formula; space group; system; theory; remark; result; measured
Cu2InSe2S; P-3m1; (0001) surface; r²SCAN; -; surface formation energy 0.15 J m-2; -
TiP (titanium monophosphide); P6₃/mmc; (10-10) surface plane; r²SCAN+rVV10; -; WF 4.47 eV; -
CuTaS₃; Pnma; -; r²SCAN+rVV10; -; calculated Eg 0.58 eV; band gap 1.24 eV (photoluminescence)
Ga35CrN36; Cm; -; r²SCAN; the magnetic order is undecided; magnetic moment 0.04 μ_B/atom; -
Zr4CoCu; I422; (312) surface; r²SCAN; -; surface formation energy 1.80 J m-2; -
SnTe5; C2; (11-1) surface; r²SCAN; -; surface formation energy 0.15 J m-2; -
Fe5Zn3; Cmmm; (221) surface; r²SCAN; -; surface formation energy 1.87 J m-2; -
ThNiAl; P-62m; (21-31) surface, no spin; r²SCAN; -; surface formation energy 1.56 J m-2; -
ScHf₂Sb; Cmcm; temperature: 1800; PET-MAD, by classical dynamics at 300 K; -; linear CTE at 300 K (MD, universal potential) 9.2 ppm/°C; -
PbGeO₄; I4₁/a; -; r²SCAN+rVV10; -; magnetic moment 0.00 μ_B/atom; -
Sr₃Zn₄Ge₄; Immm; (0 1 3) surface plane; r²SCAN; -; WF 3.04 eV; -
AlVO₃; R3c; -; r²SCAN+rVV10; -; magnetic moment 0.40 μ_B/atom; -
Y₂AuTe; Cmcm; -; r²SCAN; -; E_f -1.25 eV per atom; -
Ga₂Te₃ (digallium tritelluride); Cc; -; r²SCAN; -; volume per atom 32.3 A^3/atom; -
Ba₃MoO₆; P2₁/c; -; an optimally tuned hybrid with spin-orbit coupling; -; calculated Eg 3.94 eV; -
half-Heusler NbCoSn; -; -; r²SCAN+rVV10; -; "crystallographic density Dx 8.69 g cm⁻³; signed distance to the hull of all other phases (positive above) -143 meV per atom; cohesive energy of the solid 5.35 eV per atom"; density 8.51 g/cm³ (half-Heusler, polycrystal, 99.86% dense, spark plasma sintered, Archimedes)
Sc4GeTe4; C2/m; -; r²SCAN; -; volume per atom 27.0 A^3/atom; -
Y₄PtSe₃; I4/mmm; -; optB86b-vdW; -; volume per atom 23.8 A^3/atom; -
KBO₂ (potassium metaborate); R-3c; -; r²SCAN; -; "crystallographic density Dx 2.40 g cm⁻³; signed distance to the hull of all other phases (positive above) -49 meV per atom; cohesive energy of the solid 5.65 eV per atom"; density 2.3 g/cm³ (298 K)
Th₂Pd; I4/mcm; -; r²SCAN; -; volume per atom 26.6 A^3/atom; volume 26.55 Å³/atom (diffraction)
hexagonal antiperovskite Ba₃BiN; -; -; r²SCAN+rVV10; -; "shear modulus G 17 GPa; Young's modulus 42 GPa"; -
Hf₂Ga; I4/mcm; (1 1 1) surface plane; r²SCAN; -; surface formation energy 2.04 J m-2; -
Sr₂La₈Si₅CO₂₆; P1; -; HSE; -; "calculated minimum direct band gap 6.50 eV; calculated fundamental gap including spin–orbit effects 6.50 eV"; -
NaInS₂; Pna2₁; -; r²SCAN; -; magnetic moment 0.00 μ_B/atom; -
RbSrBO3; P63/mmc; -; the study of doping limits (r²SCAN, against HSE06's band edges); -; "upper limit of the Fermi level under n-type doping, measured down from the CBM 1.75 eV; p-type doping limit relative to the valence band maximum 0.73 eV"; -
Y₆RhBi₂; P-62m; no spin; r²SCAN; -; calculated Eg 0.00 eV; -
RaIn₂P₂; P6₃/mmc; (21-30) surface plane; r²SCAN; -; surface formation energy 0.64 J m-2; -
rock-salt zirconium mononitride; Fm-3m; single zinc impurity atom; r²SCAN; -; "enthalpy of solution of Zn 1.01 eV; enthalpy of solution of Zn at saturation 1.01 eV; Zn solute misfit volume ΔV -2.5 Å3"; -
YAsTe3; P21/m; -; r²SCAN+rVV10; -; "crystallographic density Dx 5.61 g cm⁻³; signed distance to the hull of all other phases (positive above) 72 meV per atom; cohesive energy of the solid 3.78 eV per atom"; -
Hg2GeTe4; I-4; -; r²SCAN; -; bulk modulus K 29 GPa; -
Bi7TaSb24Se48; Cm; -; r²SCAN+rVV10; the magnetic order is undecided; magnetic moment 0.00 μ_B/atom; -
ZnGaAsS; R3m; -; r²SCAN; no self-trapped carrier was found; stabilisation energy of the self-trapped hole relative to the delocalised hole 0.00 eV; -